{"compound": "Sc6Pt5Ag", "space_group": "Immm", "method": "DFT-r2SCAN", "heat of formation [eV/atom]": -1.15}
{"compound": "La2CoGaO6", "space_group": "R-3", "method": "r2SCAN+U, harmonic", "lowest ω_opt(Γ) (r2SCAN+U, < 0 if imaginary) [1/cm]": 55, "r2SCAN+U maximum zone-center phonon frequency without the nonanalytic correction [1/cm]": 732, "r2SCAN+U frequency of the lowest cell-doubling zone-boundary phonon (imaginary modes listed as negative) [1/cm]": 71, "wavenumber of the largest imaginary mode at the r²SCAN+U level (written as negative, 0 if absent) [1/cm]": 0, "upper limit of the r²SCAN+U phonon spectrum [1/cm]": 732, "average vibrational frequency from r2SCAN with a Hubbard U correction [1/cm]": 330}
{"compound": "ScTa₂Al₄", "space_group": "I4/mmm, no. 139", "method": "DFT-r2SCAN", "shear modulus G [GPa]": 90, "modulus of elasticity in tension [GPa]": 221}
{"compound": "CuZn₂AlTe₄", "space_group": "I4̄2m, no. 121", "method": "DFT-r2SCAN", "remark": "without LO-TO splitting", "highest-frequency Γ mode without LO–TO splitting [1/cm]": 303}
{"compound": "ordered Mg₀.₈Cd₀.₂Se", "space_group": "Cmc2₁, no. 36", "method": "DFT-r2SCAN", "calculated minimum vertical gap between the valence and conduction bands [eV]": 2.80}
{"compound": "wurtzstannite copper cadmium germanium sulfide", "method": "DD-RSH-CAM with spin-orbit coupling", "calculated band gap [eV]": 2.21, "expt.": "band gap = 2.05 eV (orthorhombic wurtzite-like, quoted from earlier experiment)"}
{"compound": "MoGeSi", "space_group": "P4/nmm, no. 129", "method": "DFT-r2SCAN", "bulk modulus K [GPa]": 185}
{"compound": "In2SeS2", "space_group": "I41md", "method": "Kwant, on bands from HSE06 with spin-orbit coupling", "J_peak (forward tunnelling) [log₁₀ of A/cm²]": -4.9, "zero-bias tunneling resistance [log₁₀ of Ω cm²]": 3, "tunnelling current at a reverse bias of 0.3 V [log₁₀ of A/cm²]": -1.7}
{"compound": "Sc₂Se₂S", "space_group": "C2/m, no. 12", "method": "strained cells' levels (r2SCAN, without spin-orbit coupling)", "conduction-band deformation potential [eV]": 2.8}
{"compound": "Ag₂HgSI₂", "space_group": "Cmc2₁, no. 36", "method": "rev-vdW-DF2", "calculated band gap [eV]": 1.13}
{"compound": "(102)-oriented CdGa₂GeAs₄ surface", "space_group": "I4̄2m, no. 121", "method": "r2SCAN+rVV10", "surface formation energy [J/m2]": 0.77}
{"compound": "HfZrN2", "space_group": "P4/mmm", "method": "DFT-r2SCAN", "heat of formation [eV/atom]": -1.93}